First-principles data

Calculations on the (010) face of kravtsovite (Ag2PdS) with r²SCAN yield a specific surface energy of 0.7 J/m^2.
Calculations on Al4GeP3 in No. 215 with r²SCAN yield a compression modulus of 80 GPa.
With r²SCAN, we obtain for Sc6Co8Ni8Si7 in Fm-3m (remark: the magnetic order is undecided) a magnetic moment of 0.0 μB/atom.
Calculations on BiIn in No. 129 with DFT-LDA yield a density of 9.44 g/cm^3, an energy relative to the most stable decomposition products of -8 meV atom⁻¹ and a total DOS at the Fermi energy of 0.20 per eV per atom.
With r²SCAN, we obtain for a (01-12)-oriented Ge23N32Pd surface in No. 166 a specific surface energy of 2.3 J/m^2.
With r²SCAN, we obtain for C4Nb3Sc in No. 65 a density of 6.74 g/cm^3, an energy relative to the most stable decomposition products of -5 meV atom⁻¹, an atomisation energy per atom of 7.45 eV atom⁻¹ and a total DOS at the Fermi energy of 0.29 per eV per atom.
Calculations on Cu2O11V4 in No. 12 with r2SCAN+U+rVV10 yield a volume per atom of 12 Å³/atom.
Calculations on a (101)-oriented BeCuGeN4P surface in No. 82 with r²SCAN yield a specific surface energy of 1.8 J/m^2.
With HSE06, as a correction to r2SCAN+rVV10, we obtain for a (0001)-oriented As2K4Zn surface in No. 166 a HSE06 ionization potential of 2.85 eV and a HSE06 electron affinity of the most stable surface of 1.34 eV.
With r2SCAN+rVV10, we obtain for a (10-11)-oriented LiSbSr2Te surface in No. 194 (remark: may be polar) a specific surface energy of 0.8 J/m^2.
Calculations on Hf2N4Ti3 in No. 164 with r²SCAN yield an elongation of the Wulff shape of 1.07, a Wulff shape flatness of 1, a Wulff area fraction of the main facet family of 92 %, an average surface energy of the equilibrium crystal shape of 1.69 J/m^2, a formation energy of a 5 nm nanoparticle of -1.555 eV atom⁻¹ and a sphericity (Wulff construction) of 0.82.
With rev-vdW-DF2, we obtain for GaS in No. 160 a volume per atom of 22 Å³/atom. Experiment gives GaS (P63/mmc) a volume of 21.57 Å³/atom (diffraction).
With HSE06+D3, we obtain for I3InMg in No. 148 a volume per atom of 37 Å³/atom.
Calculations on a (211)-oriented Ga6Na4Pd7 surface in No. 229 with r²SCAN yield a specific surface energy of 0.8 J/m^2.
With r²SCAN, we obtain for a (10-11)-oriented β-NNb2 surface in No. 162 a workfunction of 3.4 eV.
With r²SCAN, we obtain for BrC8Sc6Ta3 in No. 162 a calculated energy gap of 0.0 eV.